Simulation summary

With PBEsol, we obtain for platinum a lattice constant a of 3.912 Å. Measurements on Pt (Fm-3m) find a = 3.92 Å (cubic).
Calculations on a neutral S monovacancy (V_S) in tetragonal germanium disulfide (I-42d) (Ge-rich case, periodic cell with 30 atoms) with PET-MAD-S 1.6+D3(BJ) (machine-learned potential) yield a defect formation energy of 0.92 eV.
With PBEsol, we obtain for N substituting for C (next to 3 Nb and 3 Ta) in Ti2NbTa2C5 (R3m) (20% N) (remark: doubtful: the average over energy may be far from the value at the Fermi level itself, and can even change the other way) a density of states within about 0.4 eV of the Fermi level of 0.316 states/eV per atom.
Calculations on a neutral In-on-Te antisite (In_Te) (next to 3 In) in In3GaTe2Se2 (P3m1) (32-site supercell) with PBE+D3(BJ) (remark: doubtful) yield a net spin moment of the cell of 0.319 μB and a largest spin moment on one atom of 0.025 μB.
Calculations on a sheet of α-GeSe (Pnma) (2 layers) with PBE yield an ionization potential of 4.50 eV. Experiment gives GeSe (orthorhombic (GeS-type, Pnma)) an ionisation energy of 5.47 eV (photoemission).
With PBEsol, we obtain for rutile iridium oxide (001) (slab thickness = 6.3 Å) a surface energy of 2.60 J/m².
Calculations on a neutral S vacancy (next to 2 Mo and 1 W) in a sheet of WMoS4 (36-atom cell, from the pure elements) with PBE yield a defect formation energy of 2.74 eV.
With PBEsol, we obtain for RuCuAl2 (P4/mmm) a density of states within about 0.2 eV of the Fermi level of 0.298 states/eV per atom and a mean Fermi velocity of 6.629 10⁵ m/s.